Ga4GeSb2Te [I-42m], (100) surface, film thickness 15.1 Å; PBEsol; calculated bandgap energy 0.27 eV
RhHfGe [P-62m], (10-10) surface, film thickness 22.7 Å; r2SCAN; calculated bandgap energy 0.00 eV
AuRbSeS2 [C2/c], (100) surface, film thickness 12.1 Å; MS0; calculated bandgap energy 2.00 eV
Hg3STe2 [Imm2], (100) surface, film thickness 6.7 Å; HSE06; calculated bandgap energy 1.48 eV
ordered WS1.5Te0.5 [P2/m], 2D form, 2-layer; rev-vdW-DF2; calculated bandgap energy 1.14 eV
PtFeTi2 [P4/mmm]; PBEsol; calculated bandgap energy 0.00 eV
CrAl3 [P63/mmc], (0001) surface, 6.8 Å film; PBEsol+DMFT; calculated bandgap energy 0.00 eV
Ir2EuSi2 [I4/mmm], (100) surface, film thickness 8.1 Å; r2SCAN; calculated bandgap energy 0.00 eV; vs expt.: bulk Ir2EuSi2 (I4/mmm): band gap = 0 eV (a metal, no gap)
GaAs [P4_2/mnm]; HSE06; calculated bandgap energy 1.37 eV; vs expt.: GaAs (phase not stated): band gap = 1.4 eV (cesiated surface)
BiSbSSe2 [Pm]; LDA; calculated bandgap energy 0.21 eV
Zr2Ge, (100)-oriented slab, thickness ≈ 10 Å; HSE06; calculated bandgap energy 0.00 eV
BeP2 [C2/c], (001) surface, film thickness 11.2 Å; HISS; calculated bandgap energy 1.62 eV
HfTiS2Se2 [C2/m], sheet, 2 layers; HSE06+D3; calculated bandgap energy 0.76 eV
HgGeSe [Pmn2_1], (110) surface, film thickness 9.9 Å; PBEsol; calculated bandgap energy 0.36 eV
GaInYN3 [P2_1]; SCAN+rVV10; calculated bandgap energy 2.03 eV
CoCrAs2 [Pmn21], (100) surface, 6.9 Å film; HSEsol; calculated bandgap energy 0.00 eV